We ran r2SCAN+rVV10 on InPd5P (space group #123) (on the lattice of Ni5InP) and found that its theoretical VBM–CBM gap is 0.00 eV.
When KHS (space group P21/m) (-2.4% biaxial strain in the (001) plane) is calculated with PBEsol+D3, the theoretical VBM–CBM gap is 3.38 eV.
When HfMgSiO5 (space group #9) (at 8 GPa) is calculated with SOGGA, the theoretical VBM–CBM gap is 4.49 eV.
We ran HISS on Ag2S (silver sulphide) (space group #19) and found that its theoretical VBM–CBM gap is 0.30 eV. Experiment gives Ag2S (P21/c) a band gap of 1.1 eV (approximate value).
We ran HSE06 on Si2SeS3 (space group C2) and found that its theoretical VBM–CBM gap is 3.90 eV.
When AgMnO2 (space group C2/m) is calculated with HSE06 (remark: not the ground state), the theoretical VBM–CBM gap is 1.90 eV. As measured, it has a band gap of 1.43 eV (powder, indirect optical transition).
When Ba2HFI2 (space group P-4m2) is calculated with DD-r2SCANH, the theoretical VBM–CBM gap is 5.61 eV.
When GaCaH5 (space group #4) (+2% biaxial strain in the (001) plane) is calculated with r2SCAN, the theoretical VBM–CBM gap is 2.92 eV.
We ran HSE06 on NiMgO2 (space group #47) (-4.5% uniaxial strain along [001]) and found that its theoretical VBM–CBM gap is 4.62 eV.
When IrRbLiKH6 (space group #216) is calculated with HSE06, the theoretical VBM–CBM gap is 4.89 eV.
We ran HISS on Ge5Si2C (space group #156) (+0.75% uniaxial strain along [11-20]) and found that its theoretical VBM–CBM gap is 0.00 eV.
We ran rev-vdW-DF2 on SnSiGe2 (space group P3m1) and found that its theoretical VBM–CBM gap is 0.00 eV.
We ran HISS on GaNi2Zr3 (space group #123) and found that its theoretical VBM–CBM gap is 0.00 eV.
We ran LDA on ordered Cs0.75Rb0.25O (space group #5) and found that its theoretical VBM–CBM gap is 2.04 eV.
We ran HSE06 on ZnPb2O2Br2 (space group #12) and found that its theoretical VBM–CBM gap is 3.20 eV.
When SnSi2 (space group #141) (-2.25% biaxial strain in the (001) plane) is calculated with AM05 (remark: doubtful: the gap is so narrow that the bands may be crossed or inverted), the theoretical VBM–CBM gap is 0.04 eV.